First-principles data

HSEsol gives Na2O in #224 a calculated smallest direct gap of 1.801 eV. HSE06@PBE gives MgIn2GeO6 in #187 (under 8 GPa pressure) a calculated smallest direct gap of 2.136 eV. DFT-PBEsol gives SrAl2HfO6 in #44 (uniaxially strained by -1.5% along [100]) a calculated smallest direct gap of 3.991 eV. DFT (LDA) predicts that ordered Ga0.5Al0.5N in #156 (+2.4% (0001) biaxial strain, out-of-plane dimension fixed) has a calculated smallest direct gap of 2.776 eV. revTPSS gives phoenicochroite (CrPb2O5) (uniaxially strained by +1.6% along [100]) a calculated smallest direct gap of 2.006 eV. DFT (r2SCAN) gives Ga4P2AsSb in #38 (uniaxial [100] strain of +3%, laterally clamped) a calculated smallest direct gap of 0.442 eV. GW (G0W0 from LDA) gives rock-salt AgBr in #225 (biaxial ε_∥ = +1%, (111) plane) a calculated smallest direct gap of 3.819 eV. Experiment gives unstrained AgBr (phase not stated) a smallest direct gap of 4.44 eV (4.2 K, exciton peak plus binding energy, optical absorption). PBE0 gives ZrPtSi in #216 (with the lattice vectors of TiPtSi) a calculated smallest direct gap of 3.410 eV. hybrid DFT (HSE06) gives a sheet of WS2 (+4.8% biaxial strain in its plane) a calculated smallest direct gap of 1.803 eV. r²SCAN+rVV10 predicts that ordered Mg0.5Zn0.5O in #166 (uniaxial [0001] strain of +4.5%, laterally clamped) has a calculated smallest direct gap of 2.946 eV. Measurements on Mg0.5Zn0.5O (alloy, P63mc) find a band gap of 4.5 eV (film). HSE06@PBE predicts that a sheet of ZrSnS4 (+1% biaxial strain in its plane) has a calculated smallest direct gap of 1.718 eV. HSE06@PBE gives CdHgZn2S4 in P3m1 (+1% biaxial strain in the (10-10) plane) a calculated smallest direct gap of 1.714 eV. GLLB-SC predicts that Y3GaN4 in #65 has a calculated smallest direct gap of 2.144 eV. SCAN gives ScGeBi3Se7 in #156 (strained +1.8% in shear between [0001] and [11-20]) a calculated smallest direct gap of 0.825 eV. DFT (r2SCAN) predicts that Pb2ZrTiO6 in Pmm2 (+0.5% biaxial strain in the (010) plane) has a calculated smallest direct gap of 2.684 eV. HSE06@PBE predicts that ordered Si0.5Ge0.5O2 in #65 has a calculated smallest direct gap of 4.800 eV.